Pu2Ni17 (space group P63/mmc) was studied in r²SCAN, where its theoretical energy gap including spin-orbit interaction equals 0.00 eV.
Within r²SCAN, In₅Cu₂Hf₄ (space group P2/m) is found to have a theoretical energy gap including spin-orbit interaction of 0.00 eV.
Tl3AsPo3 (space group R3m) was studied in HSE06, where its theoretical energy gap including spin-orbit interaction equals 0.00 eV.
Within r²SCAN, SnGa₄ (space group I4/mmm) is found to have a theoretical energy gap including spin-orbit interaction of 0.00 eV.
Within r²SCAN, SnTi₃ (space group I4/mmm) is found to have a theoretical energy gap including spin-orbit interaction of 0.00 eV.
Pt₁₂Rh₃Mo (space group P4/mmm) was studied in r²SCAN, where its theoretical energy gap including spin-orbit interaction equals 0.00 eV.
H₂I₃ (space group Fdd2) was studied in HSE06, where its theoretical energy gap including spin-orbit interaction equals 0.00 eV.
Al₄Au₆Ba (space group P1) was studied in r²SCAN, where its theoretical energy gap including spin-orbit interaction equals 0.00 eV.
Mo₈WTa₃ (space group P1) was studied in r²SCAN, where its theoretical energy gap including spin-orbit interaction equals 0.00 eV.
Cu₂SrLi₂Sb₂ (space group R3̄m) was studied in HSE06, where its theoretical energy gap including spin-orbit interaction equals 0.00 eV.
Au₂Ca (space group P6/mmm) was studied in r²SCAN, where its theoretical energy gap including spin-orbit interaction equals 0.00 eV.
Within HSE06, Pb₂Cs₃Br₉ (space group P3̄m1) is found to have a theoretical energy gap including spin-orbit interaction of 0.00 eV.
IrNiTa (space group C2/m) was studied in r²SCAN, where its theoretical energy gap including spin-orbit interaction equals 0.00 eV.
Sc6SnSi2Se3 (space group C2/m) was studied in HSE06, where its theoretical energy gap including spin-orbit interaction equals 0.00 eV.
Within HSE06, ZnBiSr₂O₅ (space group Cmc2₁) is found to have a theoretical energy gap including spin-orbit interaction of 0.00 eV.
SnY₈Ge₅ (space group I4̄) was studied in HSE06, where its theoretical energy gap including spin-orbit interaction equals 0.00 eV.
Within r²SCAN, Au₂RhBa₄ (space group C2/m) is found to have a theoretical energy gap including spin-orbit interaction of 0.00 eV.
Within r²SCAN, AgRh₂Hf (space group P4/mmm) is found to have a theoretical energy gap including spin-orbit interaction of 0.00 eV.
Zn₄Au₄Y₃ (space group Immm) was studied in r²SCAN, where its theoretical energy gap including spin-orbit interaction equals 0.00 eV.
Within r2SCAN+rVV10, AuBa₂Se (space group Pmmn) is found to have a theoretical energy gap including spin-orbit interaction of 0.00 eV.
Within r²SCAN, La8CoRh2Au (space group P2/m) is found to have a theoretical energy gap including spin-orbit interaction of 0.00 eV.
Within HSE06, Pd₂LaGeSb (space group P4/nmm) is found to have a theoretical energy gap including spin-orbit interaction of 0.00 eV.
Within r²SCAN, K2CdTl3 (space group Cm) is found to have a theoretical energy gap including spin-orbit interaction of 0.00 eV.
PtTe₂ (platinum ditelluride) (space group Pnma) was studied in HSE06, where its theoretical energy gap including spin-orbit interaction equals 0.00 eV. Measurements on PtTe2 (layered 1T, P-3m1) find a band gap of 0.5 eV (monolayer, scanning tunneling spectroscopy).
Pt₄YCa₃ (space group I4/mmm) was studied in r²SCAN, where its theoretical energy gap including spin-orbit interaction equals 0.00 eV.
RhBa₄TeI₂ (space group P2/m) was studied in r2SCAN+rVV10, where its theoretical energy gap including spin-orbit interaction equals 0.00 eV.
K3PaPu2S6 (space group C2/m) was studied in r2SCAN+rVV10, where its theoretical energy gap including spin-orbit interaction equals 0.00 eV.
Within r²SCAN, Hf4PdCu (space group Cmmm) is found to have a theoretical energy gap including spin-orbit interaction of 0.00 eV.
SnPdNb₂ (space group Immm) was studied in r²SCAN, where its theoretical energy gap including spin-orbit interaction equals 0.00 eV.
SnAlS₂ (space group I4/mcm) was studied in HSE06, where its theoretical energy gap including spin-orbit interaction equals 0.00 eV.
Within HSE06, Bi₂SrAs₂ (space group R3̄m) is found to have a theoretical energy gap including spin-orbit interaction of 0.00 eV.
Within HSE06, AgInTeSe (space group R3m) is found to have a theoretical energy gap including spin-orbit interaction of 0.00 eV.